Calculated properties

## NaCu₄Se₄ [P4/mmm, #123]
r²SCAN+rVV10 results
volume: 21 A^3/atom

## Sr₂PtH₅ [Cmmm, #65]
DFT (r2SCAN) results
E_form: -0.7 eV per atom

## LaIrH₆ [R-3m, #166]
DFT (r2SCAN) results
mass per unit volume: 7.45 g cm⁻³
energy above the lowest-energy combination of other phases: -90 meV per atom
cohesive energy per atom: 3.74 eV per atom

## Tl3SbS3 [R3m]
r²SCAN+rVV10 results
mass per unit volume: 7.13 g cm⁻³
energy above the lowest-energy combination of other phases: -8 meV per atom
cohesive energy per atom: 3.15 eV per atom

## Li2RhAl [F-43m]
DFT (r2SCAN) results
volume: 13 A^3/atom
measured: volume = 13.57 Å³/atom (diffraction)

## Sm₄Pt₇Al₆ [Im-3m, #229]
DFT (PBE) results
E_form: -1.1 eV per atom

## Li₄Cu₂Te₃ [I4/mmm, #139]
r²SCAN+rVV10 results
mass per unit volume: 4.74 g cm⁻³
energy above the lowest-energy combination of other phases: 81 meV per atom
cohesive energy per atom: 3.20 eV per atom

## RbNa₂HoBr₆ [C2, #5]
r²SCAN+rVV10 results
mass per unit volume: 3.57 g cm⁻³
energy above the lowest-energy combination of other phases: 21 meV per atom

## LiOH [P1, #1]
hybrid DFT (HSE06) results
theoretical smallest valence-to-conduction band separation at the same k-point: 6.53 eV

## TiBO₃ [C2/c, #15]
r²SCAN+U results
theoretical band-gap energy: 1.6 eV

## LiGdSiS₄ [I222, #23]
DFT (r2SCAN) results
volume: 21 A^3/atom

## CsTl₄BrF₄ [P4mm, #99]
r²SCAN+rVV10 results
total magnetic moment per atom: 0.0 Bohr magnetons per atom